{"compound": "Pd2Si", "space_group": "P4/nmm, #129", "expt.": "Pd2Si (P-62m): volume = 13.94 Å³/atom (diffraction)", "method": "SevenNet-l3i5 (machine-learned potential)", "volume [Å³ per atom]": 14.9}
{"compound": "L12 MnPt3", "space_group": "Pm-3m", "method": "HSE12", "remark": "doubtful", "spin polarisation near the Fermi level [%]": 7.75}
{"compound": "RbNiBr3", "space_group": "P6_3/mmc, #194", "system": "neutral fluorine at an interstitial site (F_i), pure-element reservoirs, 30-atom supercell", "method": "HSE06", "remark": "not the ground state; doubtful: it includes the strain energy of another functional's geometry", "formation energy [eV]": 0.25}
{"compound": "MgYAl4", "space_group": "Immm, #71", "method": "PBEsol", "elastic Debye temperature [K]": 489.7}
{"compound": "Ni2AlP(010) slab", "space_group": "P2_1/c, #14", "system": "thickness t = 8.2 Å", "method": "r2SCAN", "work function [eV]": 4.72}
{"compound": "Ga3SiCN3", "space_group": "Pm, #6", "system": "oxygen on the nitrogen site (ON) (site 3 of 3), 1 of 12 replaced", "method": "r2SCAN", "lattice constant a [Å]": 5.197, "lattice constant b [Å]": 3.146, "lattice constant c [Å]": 5.460, "mean distance from the doped site to its 4 nearest neighbours [Å]": 2.032, "change in volume per atom [%]": 1.181}
{"compound": "FeCo2Pt", "space_group": "P4/mmm", "system": "Ni substituting for Co, 1 in 16", "method": "r2SCAN-L", "density of states within about 0.4 eV of the Fermi level [states/eV per atom]": 0.861, "spin polarisation near the Fermi level [%]": -54.61, "net spin moment of the cell [μB]": 51.73, "largest spin moment on one atom [μB]": 2.870}
{"compound": "Nb2W2CN3", "space_group": "P3m1", "system": "Bi substituting for W (site 1 of 4), 8.33% Bi", "method": "r2SCAN", "lattice constant a [Å]": 2.943, "lattice constant c [Å]": 23.05, "mean distance from the doped site to its 6 nearest neighbours [Å]": 2.410, "change in volume per atom [%]": 2.093}
{"compound": "AgCl(11-20) slab", "space_group": "R3m, #160", "system": "thickness t = 8.4 Å", "expt.": "AgCl (Fm-3m): electron affinity = 3 eV", "method": "r2SCAN", "electron affinity [eV]": 4.62}
{"compound": "MgCdSeTe", "space_group": "R3m, #160", "method": "r2SCAN", "formation energy [eV per atom]": -0.95}
{"compound": "InGaP2", "space_group": "P-4m2, #115", "system": "aluminum on the gallium site (AlGa) (site 3 of 3), 1 of 8 replaced", "method": "r2SCAN", "lattice constant a [Å]": 4.005, "lattice constant c [Å]": 22.86, "mean distance from the doped site to its 4 nearest neighbours [Å]": 2.397, "change in volume per atom [%]": 0.084}
{"compound": "Sc4AgIn2Ga(10-10) slab", "space_group": "R-3m, #166", "system": "thickness t = 5.6 Å", "method": "optPBE-vdW", "remark": "doubtful: it includes the strain energy of another functional's geometry", "surface energy [J/m²]": 1.24}
{"compound": "ZrNbAlC", "space_group": "P-3m1", "method": "LDA", "density of states within about 0.2 eV of the Fermi level [states/eV per atom]": 0.339}
{"compound": "Hf2Zr5MoC4N4", "space_group": "Cm, #8", "system": "distant pair", "method": "PBEsol", "remark": "doubtful: the reference from which the result counts may be unsound", "interaction energy of the pair (negative for attraction) [eV]": 0.536}
{"compound": "ZrAgZn2", "space_group": "P4/mmm, #123", "system": "sodium on the zirconium site (NaZr), 1 of 8 replaced", "method": "r2SCAN", "remark": "doubtful: the average over energy may be far from the value at the Fermi level itself, and can even change the other way", "density of states within about 0.4 eV of the Fermi level [states/eV per atom]": 0.487}
{"compound": "HgZn4S4Se", "space_group": "Imm2, #44", "method": "Stillinger-Weber (force field)", "volume [Å³ per atom]": 21.5}
{"compound": "V2MoCr", "space_group": "Fm-3m, #225", "system": "niobium on the molybdenum site (Nb_Mo), 1 of 8 replaced", "method": "r2SCAN", "substitution energy [eV]": 0.62}
{"compound": "Hf6ZrCN6", "space_group": "Cm, #8", "system": "phosphorus on the nitrogen site (PN) (site 2 of 6), 1 of 18 replaced", "method": "SevenNet-l3i5 (machine-learned potential)", "substitution energy [eV]": 2.11}
{"compound": "Sc2AsTe", "space_group": "C2/m, #12", "method": "rMS-RPBEl", "density of states within about 0.4 eV of the Fermi level [states/eV per atom]": 0.441}
{"compound": "SrAl", "system": "(10-10) film, about 12 Å thick, with Ga for the outermost Al", "method": "HSE06", "work function [eV]": 2.68}
{"compound": "TiCoSi", "space_group": "P4/nmm, #129", "system": "neutral antisite silicon on the cobalt sublattice (SiCo), 24-atom host supercell", "method": "HSE06", "density of states within about 0.4 eV of the Fermi level [states/eV per atom]": 0.391}
{"compound": "Mn6B2Si", "space_group": "Immm, #71", "method": "optB86b-vdW", "density of states within about 0.4 eV of the Fermi level [states/eV per atom]": 1.123}
{"compound": "ZrTiPt2Si2", "space_group": "R3m, #160", "method": "r2SCAN+SOC", "electron effective mass [electron masses]": 0.48}
{"compound": "Au2CuSn4", "space_group": "C2/m, #12", "method": "HSE12s", "density of states within about 0.4 eV of the Fermi level [states/eV per atom]": 0.334}
{"compound": "LaPdGe2(001) slab", "space_group": "Cmcm, #63", "system": "thickness t = 4.4 Å", "method": "r2SCAN", "density of states within about 0.2 eV of the Fermi level [states/eV per atom]": 0.792}
{"compound": "NdTlS2", "space_group": "R-3m, #166", "system": "bismuth on the neodymium site (BiNd), 1 of 7 replaced", "method": "PBEsol", "remark": "doubtful: the cells may be in different spin or electronic states, so their differences needn't come from the stated change", "lattice constant a [Å]": 4.104, "lattice constant c [Å]": 21.78, "mean distance from the doped site to its 6 nearest neighbours [Å]": 2.823, "change in volume per atom [%]": 0.512}
{"compound": "BaHgSnS4", "space_group": "Ama2, #40", "system": "neutral mercury vacancy (VHg), 28-atom host supercell", "expt.": "undoped BaHgSnS4 (Ama2): band gap = 2.77 eV (powder)", "method": "DD-r2SCANH", "remark": "doubtful: the moment doesn't fit the electron count, so bands are partly filled on this k-mesh", "theoretical widest gap near the Fermi level [eV]": 2.135, "theoretical gap between filled and empty levels [eV]": 0.000, "net spin moment of the cell [μB]": 1, "largest spin moment on one atom [μB]": 0.449}
{"compound": "TiCo6Sn6", "space_group": "P6/mmm, #191", "method": "r2SCAN", "remark": "doubtful", "volume [Å³ per atom]": 16.0}
{"compound": "Hf3Ge2", "space_group": "P4/mbm, #127", "system": "indium on the germanium site (InGe), 1 of 12 replaced", "method": "PBEsol", "density of states within about 0.4 eV of the Fermi level [states/eV per atom]": 0.670}
{"compound": "YAgSe2", "space_group": "P-3m1, #164", "method": "HSE06", "volume [Å³ per atom]": 24.2}
{"compound": "Ba5SrO6", "space_group": "C2/m, #12", "method": "HSE06", "hole mass (harmonic mean over directions) [m_e]": 0.980}
{"compound": "BaMgZn2Al2", "space_group": "P-3m1", "method": "N12", "density of states within about 0.4 eV of the Fermi level [states/eV per atom]": 0.457}